Rb2MoAgCl6 in Fm-3m was studied in vdW-DF-C09, where its maximum site-projected spin moment equals 2.468 μ_B. Within PBEsol, the (11-20) surface plane of Tl$_2$VCS in P-6m2 (film 3.5 angstroms in thickness) is found to have a maximum site-projected spin moment of 0.789 μ_B. The (010) surface of Li2CoTiO4 in C2/m (5.9 Å film) was studied in r²SCAN, where its maximum site-projected spin moment equals 2.519 μ_B. Within PBE+U, FeAl2O4 in Fd-3m is found to have a maximum site-projected spin moment of 3.721 μ_B. Within PBE, P substituting for O (site 4 of 4) in MgZnW2O8 in P2 (1 in 16) (remark: doubtful) is found to have a maximum site-projected spin moment of 0.250 μ_B. The (100) surface of CrNbO4 in I-4m2 (7.7 Å film) was studied in HSE06, where its maximum site-projected spin moment equals 2.876 μ_B. Within PBEsol, Rb$_4$AgFeF$_8$ in C2/m (remark: not the ground state; doubtful: the moment doesn't fit the electron count, so bands are partly filled on this k-mesh) is found to have a maximum site-projected spin moment of 3.709 μ_B. Within rVV10, ReAg2Cl6 in R-3 (remark: not the ground state) is found to have a maximum site-projected spin moment of 1.742 μ_B. Within r²SCAN, a 2D form of 2H-vanadium ditelluride (number of layers: 4) is found to have a maximum site-projected spin moment of 1.172 μ_B. The (100) surface plane of CeAgSb$_2$ in P4/nmm (film 8.7 angstroms in thickness) was studied in r²SCAN, where its maximum site-projected spin moment equals 0.989 μ_B. A tellurium dopant on a bromine site (13-fold site) in phosgenite-type Pb$_2$CO$_3$Br$_2$ (substituted fraction x = 1/8) was studied in SCAN, where its maximum site-projected spin moment equals 0.418 μ_B. Rb$_2$MnS$_2$ in Ibam was studied in LDA+U, where its maximum site-projected spin moment equals 4.443 μ_B. MnFeIn$_4$O$_8$ in F-43m was studied in PBEsol (remark: not the ground state), where its maximum site-projected spin moment equals 4.295 μ_B and its ΔE$_{mix}$ vs. Fd-3m FeIn$_2$O$_4$ and Fd-3m MnIn$_2$O$_4$ equals 1.078 meV/atom. Within PBE, a 2D form of MnZnCl$_4$ is found to have a maximum site-projected spin moment of 4.368 μ_B. A neutral missing phosphorus atom (site 2 of 2) in Al$_4$P$_3$As in P-4m2 (+1.5% biaxial strain in the (001) plane, 32-atom supercell) was studied in PBEsol, where its maximum site-projected spin moment equals 0.057 μ_B. Al$_4$B$_{24}$CN$_{27}$ in P1 was studied in r2SCAN+rVV10, where its maximum site-projected spin moment equals 0.263 μ_B. A sheet of VSnS4 in C2/m (2 layers) was studied in r2SCAN+rVV10, where its maximum site-projected spin moment equals 1.191 μ_B. Ta$_3$NbCr$_2$N$_6$ in P3 was studied in PBEsol (remark: doubtful), where its maximum site-projected spin moment equals 1.434 μ_B. Within PBEsol, FeNi2Br6 in C2/m is found to have a maximum site-projected spin moment of 3.538 μ_B. The (100) surface plane of VGeO$_4$ in Cmmm (film 6.3 angstroms in thickness) was studied in PBEsol, where its maximum site-projected spin moment equals 0.700 μ_B. rutile MnF2 in P42/mnm was studied in LAK, where its maximum site-projected spin moment equals 4.602 μ_B. In experiments on it, the ordered moment is 5 μB (rutile, for Mn). Within PBEsol, Nb substituting for Zr in ZrO2 in P42/nmc (under -0.5% of biaxial strain in the (001) plane, 25% Nb) (remark: doubtful) is found to have a maximum site-projected spin moment of 0.712 μ_B. SrYTiB2O7 in R3 was studied in PBEsol, where its maximum site-projected spin moment equals 0.789 μ_B. A neutral Si vacancy in Si2N2O in Cmc21 (30-atom cell) was studied in PBE (remark: doubtful), where its maximum site-projected spin moment equals 0.607 μ_B. RbLaRu$_2$O$_6$ in P4/mmm was studied in PBE (remark: doubtful), where its maximum site-projected spin moment equals 0.268 μ_B. HfZr$_2$VN$_4$ in Cmmm was studied in HSE06, where its maximum site-projected spin moment equals 1.870 μ_B. CeTe in Fm-3m was studied in HSEsol, where its maximum site-projected spin moment equals 0.979 μ_B. Measurements on CeTe (Fm-3m) find an ordered moment of 0.2 μB (NaCl structure, for Ce). Within PBE, a germanium dopant on a phosphorus site in paraelectric CDP (substituted fraction x = 1/4) is found to have a maximum site-projected spin moment of 0.236 μ_B. Within HSE06, FeCuIr$_4$Se$_8$ in F-43m (remark: not the ground state) is found to have a maximum site-projected spin moment of 3.702 μ_B. calcite-type chromium(III) borate was studied in PBEsol, where its maximum site-projected spin moment equals 2.421 μ_B. Within rev-vdW-DF2, a 2D form of CoNiBr$_4$ in C2/m (1 layer thick) is found to have a maximum site-projected spin moment of 2.366 μ_B. Within r2SCAN+rVV10, BaMn$_2$As$_2$ (barium manganese arsenide) in I4/mmm is found to have a maximum site-projected spin moment of 3.632 μ_B. Measurements on BaMn2As2 (I4/mmm) find an ordered moment of 3.88 μB (tetragonal ThCr2Si2-type, for Mn, 10 K, neutron powder diffraction).